1. ZrAgGe in I4/mmm, no. 139: PBE (remark: doubtful: it includes the strain energy of another functional's geometry) E<sub>form</sub> -0.48 eV/atom
2. La2O3 in P-3m1, neutral O vacancy (4-fold site), under -1% of biaxial strain in the (0001) plane, 30-atom cell: HSE06 calculated largest E<sub>g</sub> near the Fermi energy 3.967 eV, calculated E<sub>LUMO</sub> − E<sub>HOMO</sub> 1.128 eV [experiment: undoped La2O3 (P-3m1): band gap = 5.5 eV]
3. ordered Hf<sub>0.5</sub>Zr<sub>0.5</sub>SSe in P-3m1, no. 164: rVV10 calculated largest E<sub>g</sub> near the Fermi energy 0.223 eV, calculated E<sub>LUMO</sub> − E<sub>HOMO</sub> 0.223 eV
4. zinc blende CdTe in F-43m, no. 216, (110) surface, 11.7 Å film: r2SCAN+D4 VBM depth below vacuum 5.51 eV [experiment: ionisation energy = 5.8 eV ((110) face)]
5. ordered In<sub>0.75</sub>Al<sub>0.125</sub>Ga<sub>0.125</sub>As<sub>0.5</sub>Sb<sub>0.5</sub> in Pm, no. 6: PBE mass per unit volume 5.238 g cm⁻³, average nearest-neighbour interatomic distance 2.667 angstrom, a-axis length 7.698 angstrom, lattice parameter b 4.455 angstrom, c-axis length 14.77 angstrom, lattice angle β of the conventional cell 100.1 °
6. ordered KAgSi<sub>0.5</sub>Ge<sub>0.5</sub>O<sub>3</sub> in C2, no. 5: PBEsol hole effective mass m<sub>h</sub>* harmonically averaged over directions 1.101 mₑ, max. Γ phonon freq. (computed cell) 956.5 cm-1
7. ordered Zr<sub>0.25</sub>Ti<sub>0.75</sub>Si in Pm, no. 6, Ag<sub>Ti</sub> defect (site 2 of 3), 1 in 12: PBE a-axis length 5.123 angstrom, lattice parameter b 3.692 angstrom, c-axis length 6.704 angstrom, average bond length at the dopant site (7 nearest neighbors) 2.719 angstrom, ΔV<sub>atom</sub>/V<sub>atom</sub> 1.011 %
8. CdZn5Te2SSe3 in Cm: PET-OMAD-S (machine-learned potential) Hill shear modulus 23.82 GPa, modulus of elasticity (Hill average) 62.66 GPa, max. Γ phonon freq. (computed cell) 288.1 cm-1, ΔH<sub>mix</sub> relative to CdZn<sub>5</sub>S<sub>3</sub>Se<sub>3</sub> (Cm) and CdZn<sub>5</sub>Te<sub>3</sub>Se<sub>3</sub> (Cm) 5.661 meV/atom, Hill-averaged Poisson ratio 0.315, polycrystalline longitudinal sound velocity 4.031 km/s
9. 3R-MoSe<sub>2</sub>, nanosheet, 3 layers: rVV10 hole effective mass m<sub>h</sub>* harmonically averaged over directions 0.947 mₑ
10. Fe2P-type Pd<sub>2</sub>Ge: AM05 calculated energy band gap 0.00 eV
11. In<sub>6</sub>PAs<sub>4</sub>Sb in Pm, no. 6, neutral V<sub>In</sub> defect (next to 2 As and 2 P), 24-atom cell, from the pure elements: PBEsol (remark: doubtful: it includes the strain energy of another functional's geometry) defect formation energy 3.54 eV
12. FeNiTe<sub>2</sub> in P-3m1, no. 164: PET-OMat-S (machine-learned potential) (remark: without LO-TO splitting) highest phonon wavenumber at q = 0 (without LO–TO splitting) 219 cm-1